## CsNa2CeCl6 [R3]
MACE-MPA-0 (machine-learned potential) results
average volume per atom: 32 Å³/atom

## Mg2ZnC3N6 [C2/m], at 4 GPa
BEEF-vdW results
average volume per atom: 11 Å³/atom

## TiWNiAl [F-43m]
DFT-PBEsol results
average volume per atom: 14 Å³/atom

## L12 Pt3In [Pm-3m], +2.25% uniaxial strain along [111]
DFT-PBEsol results
average volume per atom: 16 Å³/atom
experiment: unstrained Pt3In (Pm-3m): volume 15.86 Å³/atom (diffraction)

## Mg3IrNi2In3 [No. 189]
DFT (r2SCAN) results
average volume per atom: 17 Å³/atom

## RbICl2 [No. 166]
hybrid DFT (HSE06) results
average volume per atom: 35 Å³/atom

## GeSiC2 [P-6m2], +1% uniaxial strain along [11-20]
r2SCAN+rVV10 results
average volume per atom: 15 Å³/atom

## Sr2ScTaO6 [R-3]
DFT (r2SCAN) results
average volume per atom: 13 Å³/atom

## ZrAgCu4 [F-43m]
DFT (r2SCAN) results
average volume per atom: 14 Å³/atom

## TaNbAs2O10 [No. 38]
DFT (r2SCAN) results
average volume per atom: 15 Å³/atom

## Pt5GaP [P4/mmm], -3% uniaxial strain along [110]
rMS-RPBEl results
average volume per atom: 15 Å³/atom

## ordered Ga0.25Al0.75As [No. 160]
DFT (r2SCAN) results
average volume per atom: 23 Å³/atom

## ordered Sc0.5In0.5N [No. 59], uniaxial [001] strain of -3%
DFT-PBEsol results
average volume per atom: 12 Å³/atom

## GaNbO4 [No. 119]
DFT (r2SCAN) results
average volume per atom: 12 Å³/atom
experiment: GaNbO4 (C2): volume 12.59 Å³/atom (diffraction)

## SrAl2O4 [No. 62], at 2.5 gigapascals
rigid-ion Morse (force field) results
average volume per atom: 10 Å³/atom
experiment: SrAl2O4 (P21) at ambient pressure: volume 13.71 Å³/atom (diffraction)

## MgCdZnO3 [No. 156], (0001)-plane biaxial strain: -1%
PBEsol+U results
average volume per atom: 13 Å³/atom

## CsRb3Pd2Te4 [No. 5]
PET-OMat-S (machine-learned potential) results
average volume per atom: 37 Å³/atom

## Sr2Cr3As2O2 [I-4m2], at 8 GPa
DFT (r2SCAN) results
average volume per atom: 16 Å³/atom

## Na2CaHfTe4 [No. 10]
rev-vdW-DF2 results
average volume per atom: 30 Å³/atom

## Li5PSe [No. 123]
DFT (r2SCAN) results
average volume per atom: 15 Å³/atom

## Ba2Co3S5 [No. 65]
DFT (r2SCAN) results
remark: not the ground state
average volume per atom: 24 Å³/atom

## LuBiO3 [R-3], at 6 GPa
DFT (r2SCAN) results
average volume per atom: 14 Å³/atom

## Ta2ZrN3 [No. 194]
hybrid DFT (HSE06) results
average volume per atom: 11 Å³/atom

## TaNb2WO6 [No. 146]
DFT (LDA) results
average volume per atom: 11 Å³/atom

## LuZrN2 [No. 166]
MACE-MPA-0 (machine-learned potential) results
average volume per atom: 13 Å³/atom

## PoSe2 [No. 12]
DFT (LDA) results
remark: doubtful: it relaxed to a cell whose proportions differ from the given one's by over 8%
average volume per atom: 27 Å³/atom

## Lu2YAlO6 [No. 148]
DFT (r2SCAN) results
average volume per atom: 12 Å³/atom

## rock-salt InAs [No. 225]
PET-MAD-S 1.6 (machine-learned potential) results
average volume per atom: 23 Å³/atom
experiment: InAs (F-43m): volume 27.79 Å³/atom (diffraction)

## ScGaF6 [No. 225]
DFT-PBEsol results
average volume per atom: 15 Å³/atom

## rhombohedral Sb2Te3
HSE06+D3(BJ) results
average volume per atom: 30 Å³/atom
experiment: volume 31.24 Å³/atom (diffraction)

## BaPO3 [No. 225]
DFT (LDA) results
average volume per atom: 11 Å³/atom

## Ta2Li [No. 11]
MS-PBEl results
average volume per atom: 18 Å³/atom